DFT results

DFT (PBEsol) gives Ta5Mn4Rh [P4/mmm] a bulk modulus B of 256 GPa.
r2SCAN+rVV10 gives H$_2$Ca$_2$O$_3$ [P-3m1] (ε_[11-20] = +1.6%, uniaxial) a median energy of optical excitations of 10.37 eV, a strain-induced change in total energy of 0.935 meV/atom and a stress along the uniaxial loading direction (positive for tension) of 1.855 GPa.
BLYP predicts that Zr8Ru3Pd [P4/mmm] (on the lattice of Ti8Ru3Pd) has a DOS near E$_F$ (about ±0.4 eV) of 0.631 states/eV per atom.
DFT (PBEsol) predicts that Ag$_2$Cu$_3$CoSn$_2$ [Pm] (under 2 GPa) has a DOS near E$_F$ (about ±0.2 eV) of 0.509 states/eV per atom.
r2SCAN meta-GGA gives Heusler MgNi$_2$Sb a bulk modulus B of 129 GPa.
PBEsol+DMFT gives CrCdO$_6$I [P-31m] a largest lasting magnetic moment of any d shell in the paramagnetic regime of 1.949 Bohr magnetons, an instantaneous d-shell moment (maximum over sites) of 2.480 Bohr magnetons and a quasiparticle mass renormalisation of 2.825.
r2SCAN+rVV10 gives ReIr$_3$ [P6$_3$/mmc] (remark: doubtful) a DOS near E$_F$ (about ±0.2 eV) of 0.772 states/eV per atom.
r2SCAN meta-GGA predicts that NbRh [P2/m] has a length of lattice vector a of 4.866 Å, a b-axis lattice constant of 2.838 Å, a c of 7.025 Å, a crystallographic density D$_x$ of 10.37 g/cm^3, an average nearest-neighbor distance of 2.742 Å and an interaxial angle β in the conventional cell of 104.2 deg.
r2SCAN+rVV10 gives nickel germanide [C2/m] (+0.5% equibiaxial strain in (001)) a volume of 13.2 A^3/atom. In experiments on unstrained NiGe (Pnma), the volume is 13.40 Å³/atom (diffraction).
r2SCAN meta-GGA predicts that Sb$_5$Ga$_3$As$_8$ [Pmm2] has a calculated energy gap of 0.00 eV.
WC gives AgLaPbSe₃ [No. 11] a calculated minimum vertical band gap of 1.216 eV.
DFT-LDA gives selenium trioxide [Cmcm] (remark: doubtful: it relaxed to a cell whose proportions differ from the given one's by over 8%) a volume of 16.9 A^3/atom. Experiment gives SeO3 (P-421c) a volume of 15.32 Å³/atom (diffraction).
optPBE-vdW predicts that Hf2Nb2B3 [C2/m] (+2% biaxial strain in the (001) plane) has a DOS near E$_F$ (about ±0.2 eV) of 0.469 states/eV per atom.
r2SCAN meta-GGA predicts that Sr$_2$LaFe$_3$O$_9$ [P-3m1] (+0.5% equibiaxial strain in (0001)) has a DOS near E$_F$ (about ±0.4 eV) of 0.218 states/eV per atom, a spin polarisation near the Fermi level of -7.85 %, a highest spin moment of any atom of 3.518 Bohr magnetons, a strain-induced change in total energy of 0.490 meV/atom and a mean in-plane stress σ$_∥$ (positive = tensile) of 1.652 GPa. As measured, unstrained Sr2LaFe3O9 (P-3c1) has an ordered moment of 2.53 μB (for Fe, 5 K, neutron powder diffraction).
r2SCAN meta-GGA predicts that PdAu2 [C2/m] (-1.2% uniaxial strain along [010]) has a volume of 16.6 A^3/atom.
HSE06 hybrid DFT predicts that HgGaN3O6 [R3] has a crystallographic density D$_x$ of 4.042 g/cm^3, an average nearest-neighbor distance of 1.464 Å, a length of lattice vector a of 7.787 Å, a c of 9.584 Å and an average distance from the Ga site to its 6 nearest neighbors of 2.794 Å.